tetragonal KAuGa₃ (I4mm); r2SCAN+rVV10; bulk modulus: 55 GPa
cubic Laves phase HoRh₂, (1 1 0) facet; DFT (r2SCAN); surface energy σ: 1.98 J/m^2
ZrCuSiAs-type LaZnAsO; hybrid DFT (HSE06); calculated E_g^dir: 1.32 eV [experiment: band gap = 1.5 eV (tetragonal ZrCuSiAs-type, quoted from earlier work)]
orthorhombic calcium chloride (Pnnm); DFT (r2SCAN); bulk modulus: 24 GPa
monoclinic La₂₄Al₇TiO₄₈ (Cm); hybrid DFT (HSE06); calculated density: 5.79 g/cc; ΔE vs. competing phases: 26 meV per atom
orthorhombic Sr₃Zr₂O₇ (Ccce); DFT (r2SCAN); ΔH_f: -3.47 eV atom⁻¹
hexagonal KCuTe (P6₃/mmc); hybrid DFT (HSE06); calculated VBM–CBM gap: 1.65 eV
B2 ZrRu (Pm3̄m), (2 1 0) facet; DFT (r2SCAN); surface energy σ: 2.47 J/m^2
hexagonal SrPd₃In₂ (P6/mmm), neutral point defect V_Pd; DFT (r2SCAN); vacancy-induced Δμ_tot: 0.00 μB
tetragonal YZrSn (P4/nmm); DFT (r2SCAN); elongation of the Wulff shape: 1; ECS flatness: 1.636; area fraction of the dominant facet family in the Wulff shape: 46 %; average surface energy γ_avg of the Wulff particle: 1.07 J/m^2; formation energy E_f of 5 nm NPs: -0.466 eV atom⁻¹; sphericity of the equilibrium crystal shape: 0.87
triclinic ordered Hf₀.₈₇₅Ti₀.₁₂₅O₂ (P1̄); hybrid DFT (HSE06); calculated band gap with SOC: 4.66 eV; calculated density: 9.48 g/cc; ΔE vs. competing phases: 20 meV per atom
cubic CoNi₇ (Fm3̄m); DFT (r2SCAN); magnetic moment per atom: 0.86 μB/atom
orthorhombic Ca₃Au₂Bi₂ (Immm), (1 1 2) facet; r2SCAN+rVV10; surface energy σ: 0.54 J/m^2
triclinic Hg₁₅Cd₁₆NiO₁₆Se₁₆ (P1); DFT (r2SCAN); calculated density: 7.79 g/cc; ΔE vs. competing phases: 136 meV per atom; cohesive energy (E_coh): 2.43 eV atom⁻¹
monoclinic Ag₂ZnIn₂S₅ (Cm); an optimally tuned hybrid (PBE-based, with a spin-orbit correction); calculated smallest vertical gap minus fundamental gap at the optimally tuned hybrid level: 0.00 eV
triclinic CrTi₇F₂₄ (P1̄); r2SCAN+U; average volume per atom: 13.4 Å3/atom
scheelite-type lead molybdate; r2SCAN+rVV10; ΔH_f: -2.00 eV atom⁻¹ [experiment: formation enthalpy = -1.817 eV/atom (wulfenite, 298.15 K)]
rhombohedral CdGaAl₃Sb₄Se (R3m); DD-RSH-CAM with spin-orbit coupling; calculated VBM–CBM gap: 1.25 eV
hexagonal Y₃Ir₂In₃ (P6̄2m); DFT (r2SCAN); rigidity modulus: 39 GPa; modulus of elasticity in tension: 102 GPa
orthorhombic CaGeSe₂ (Pnma); r2SCAN+rVV10; calculated density: 4.23 g/cc; ΔE vs. competing phases: 176 meV per atom; cohesive energy (E_coh): 4.03 eV atom⁻¹
Co2ZnB (C2/m); r2SCAN+rVV10; calculated density: 8.22 g/cc; ΔE vs. competing phases: 43 meV per atom; cohesive energy (E_coh): 4.63 eV atom⁻¹; total density of states (TDOS) at E_F: 0.54 per eV per atom
Hf2TaN4 (Fd-3m); DFT (r2SCAN); calculated density: 11.08 g/cc; ΔE vs. competing phases: 104 meV per atom; cohesive energy (E_coh): 7.27 eV atom⁻¹; total density of states (TDOS) at E_F: 0.39 per eV per atom
rhombohedral Sb₂Se₂S (R3̄m), point defect Si_Sb; the study of a defect (r2SCAN+rVV10, against HSE06's band edges); energy of formation of the defect with the Fermi energy at the gap centre, in the growth limit that favours it: 1.08 eV
stannite Cu₂BeSnS₄; HSE06 with spin-orbit coupling where it matters, averaged at 300 K, over all directions; direction-averaged hole mass from HSE06: 0.73 m0